DFT results

PET-OMat-S+D3(BJ) (machine-learned potential) predicts that K₅AgO₂Se (space group P4/mmm, No. 123) has a volume of 28.2 Å³/atom.

DFT-r2SCAN gives Mo₄RhPt (space group F4̄3m, No. 216) a volume of 15.7 Å³/atom.

r2SCAN+D3(BJ) gives Sb₄Te₂S (space group R3̄m, No. 166) a volume of 30.3 Å³/atom.

DFT-r2SCAN predicts that MnFe₃Ni₈ (space group Fmmm, No. 69) has a volume of 11.2 Å³/atom.

PET-OMat-S (machine-learned potential) predicts that Mg3S2Se (space group R3m) has a volume of 24.3 Å³/atom.

PET-OMat-S (machine-learned potential) gives Au₅Zn₃ (space group P4/mmm, No. 123) a volume of 16.7 Å³/atom.

rev-vdW-DF2 gives Ga₄S₄TeSe (space group Cm, No. 8) a volume of 22.9 Å³/atom.

DFT-HSE06 predicts that AgNaIn₂S₄ (space group I4̄2m, No. 121) has a volume of 25.6 Å³/atom.

DFT-r2SCAN gives Pb₂MnO₃ (space group P3̄m1, No. 164) a volume of 14.7 Å³/atom.

r2SCAN+rVV10 predicts that CoPtNiSi₃ (space group Pmm2, No. 25) (under uniaxial strain of -1.2% in the [100] direction) has a volume of 13.4 Å³/atom.

DFT-r2SCAN gives PbCdSn₂Se₄ (space group P2/m, No. 10) a volume of 26.8 Å³/atom.

DFT-r2SCAN predicts that TiZrCN (space group P4mm) has a volume of 11.3 Å³/atom.

DFT (LDA) gives SnS (space group Pmn21) a volume of 23.2 Å³/atom. Experimentally, SnS (Pnma) has a volume of 24.31 Å³/atom (diffraction).

DFT-r2SCAN gives Sc2VAsO8 (space group Amm2) (+1.5% biaxial strain in the (001) plane) a volume of 13.2 Å³/atom.

DFT-PBEsol predicts that Ni₄SnSi₃ (space group Cmm2, No. 35) has a volume of 12.6 Å³/atom.

rev-vdW-DF2 predicts that HfPt2S2Se4 (space group P3m1) (-0.8% biaxial strain in the (0001) plane) has a volume of 21.5 Å³/atom.

DFT (LDA) gives AlB₂ (space group P6/mmm, No. 191) (under uniaxial strain of -1% in the [11̄00] direction) a volume of 8.2 Å³/atom.

DFT-r2SCAN predicts that MgCrRh4Ga2 (space group P4/mmm) has a volume of 13.7 Å³/atom.

AM05 predicts that HfWO₅ (space group C2/m, No. 12) (under uniaxial strain of -0.5% in the [001] direction) has a volume of 14.1 Å³/atom.

DFT (LDA) gives NbAu₂ (space group Fd3̄m, No. 227) a volume of 17.5 Å³/atom. When NbAu2 (P6/mmm) is measured, the volume is 16.89 Å³/atom (diffraction).

rev-vdW-DF2 gives Sn4S2OSe3Te2 (space group Pm) a volume of 25.3 Å³/atom.

CHGNet 0.3.0+D3(BJ) (machine-learned potential) predicts that Ba2CePuO6 (space group Fm-3m) has a volume of 17.1 Å³/atom.

optB86b-vdW predicts that MoNi4 (space group I4/m) has a volume of 11.4 Å³/atom. Experimentally, it has a volume of 11.66 Å³/atom (diffraction).

HSE06+D3(BJ) predicts that C₃H₆Cl₆Si₃ (space group P1̄, No. 2) (at p = 0.5 GPa) has a volume of 15.9 Å³/atom. When C3H6Cl6Si3 (P-1) at ambient pressure is measured, the volume is 17.37 Å³/atom (293 K, diffraction).